First-principles data

With r2SCAN, we obtain for Sc3RuPt2Sn3 (space group P-62m) an E_f of -0.96 eV/atom.

Calculations on Co₄Zn₃Ge₃ (space group P-3m1) with r2SCAN yield an E_f of -0.01 eV/atom.

With r2SCAN, we obtain for TbSc₂Ni₃Sb₃ (space group Imm2) an E_f of -0.98 eV/atom.

With PBE, we obtain for BaCu₂ (space group Fd-3m) an E_f of 0.13 eV/atom.

As measured, LaRh (Cmcm) has a formation enthalpy of -113 kJ/mol (298 K, high temperature calorimetry). With r2SCAN, we obtain for LaRh (space group P6₃/mmc) an E_f of -0.82 eV/atom.

With r2SCAN, we obtain for LaTi₃SnBi₃ (space group Fmmm) an E_f of -0.52 eV/atom.

With r2SCAN+rVV10, we obtain for ZrNF (zirconium nitride fluoride) (space group P4/nmm) an E_f of -2.80 eV/atom.

Calculations on CdSb₂O₆ (space group P2₁2₁2) with r2SCAN+rVV10 yield an E_f of -1.44 eV/atom.

With r2SCAN, we obtain for BiCd₂GaO₆ (space group R3) an E_f of -1.32 eV/atom.

With r2SCAN, we obtain for La₂PtGe (space group Amm2) an E_f of -1.11 eV/atom.

Calculations on KCu₅S₃ (space group P4/nbm) with r2SCAN yield an E_f of -0.41 eV/atom.

With PBE, we obtain for BaRhPb (space group P4/nmm) an E_f of -0.36 eV/atom.

With r2SCAN, we obtain for Tl₇Se₂Br₃ (space group P2₁/m) an E_f of -0.69 eV/atom.

Calculations on LaPoF (space group P6₃/mmc) with r2SCAN+rVV10 yield an E_f of -2.89 eV/atom.

Calculations on Ta₄NbC₅ (space group P6₃/mmc) with r2SCAN yield an E_f of -0.68 eV/atom.

As measured, Ag3AsS3 (R3c) has a formation enthalpy of -121.4 kJ/mol (powder, 298 K, EMF with solid electrolyte). With r2SCAN+rVV10, we obtain for proustite silver thioarsenite an E_f of -0.15 eV/atom.

Calculations on SrRu2Si2 (space group I4/mmm) with r2SCAN yield an E_f of -0.74 eV/atom.

Calculations on LiPtIn₂ (space group Fm-3m) with r2SCAN yield an E_f of -0.59 eV/atom.

With r2SCAN+rVV10, we obtain for Pb₇BeI₁₆ (space group Cm) an E_f of -0.69 eV/atom.

Calculations on ZrSnS₄ (space group P2/m) with HSE06+D3 yield an E_f of -1.06 eV/atom.

Experiment gives Ca3N2 (Ia-3) a formation enthalpy of -103.2 kcal/mol, or -0.895 eV/atom. With r2SCAN, we obtain for Ca₃N₂ (calcium nitride) (space group P-3m1) an E_f of -0.87 eV/atom.

As measured, YbSi (Cmcm) has a formation enthalpy of -102.2 kJ/mol (298 K, Knudsen effusion mass spectrometry and weight loss). With r2SCAN+rVV10, we obtain for CrB-type YbSi (space group Cmcm) an E_f of -0.76 eV/atom.

Calculations on Ca6MoH12 (space group R-3) with r2SCAN+rVV10 yield an E_f of -0.47 eV/atom.

With r2SCAN, we obtain for melilite-type La₂Be₂GeO₇ an E_f of -3.10 eV/atom.

Calculations on ScRh3V4O16 (space group C2/m) with LDA yield an E_f of -2.25 eV/atom.

With r2SCAN, we obtain for ZnBeF₄ (zinc tetrafluoroberyllate) (space group Cmcm) an E_f of -3.01 eV/atom.

With r2SCAN+rVV10, we obtain for SnAs2O7 (space group C2/c) an E_f of -1.48 eV/atom.

With HSE06, we obtain for CdZn₂₅OS₂₅ (space group R3) an E_f of -0.97 eV/atom.

Calculations on SrCdClF₃ (space group P4/nmm) with r2SCAN+rVV10 yield an E_f of -3.08 eV/atom.

With r2SCAN+rVV10, we obtain for CuNbTe2 (space group P63mc) an E_f of -0.33 eV/atom.

Calculations on CoNi2Cu2 (space group I4/mmm) with r2SCAN yield an E_f of 0.02 eV/atom.

In the lab, SmAlO3 (Pnma) shows a formation enthalpy of -1790 kJ/mol (perovskite, 298 K). Calculations on SmAlO3 (space group Pnma) with r2SCAN yield an E_f of -3.61 eV/atom.